NaCuIn2Se4 [Ama2] by LDA (VWN) => calculated electronic band gap 0.00 eV
RePd5 [Cmmm], under biaxial strain of +2.4% in the (001) plane by r2SCAN => calculated electronic band gap 0.00 eV
Y2GaAl4Si [Amm2] by vdW-DF-C09 => calculated electronic band gap 0.00 eV
ZnWN2 [P63/mmc] by DSH+SOC => calculated electronic band gap 0.85 eV
Ta2SnO6 [C2/c], under biaxial strain of -4.5% in the (010) plane by DD-RSH-CAM => calculated electronic band gap 3.18 eV
Ta4ReTe10 [Cm], under biaxial strain of -2% in the (001) plane by HISS => calculated electronic band gap 0.00 eV
Cu2Ni3Sn2 [C2/m], at p = 6 GPa by TM => calculated electronic band gap 0.00 eV
ordered Mg0.25Cd0.75TiBi [Amm2] by PBEsol => calculated electronic band gap 0.00 eV
TlSbSeTe [R3m] by LDA (remark: doubtful: the gap is so narrow that the bands may be crossed or inverted) => calculated electronic band gap 0.11 eV
1T-TiS2 [P-3m1] by r2SCAN (remark: doubtful: the gap is so narrow that the bands may be crossed or inverted) => calculated electronic band gap 0.14 eV [expt.: optical gap 0.7 eV (C6, 298 K, Ti1+xS2, x near 0)]
ordered PtSe1.2Te0.8 [P-3m1], +1.5% [1-100] uniaxial strain by rVV10 => calculated electronic band gap 0.00 eV
B20 RuSi by HSE06 => calculated electronic band gap 0.75 eV [expt.: band gap 0.31 eV (activated resistivity)]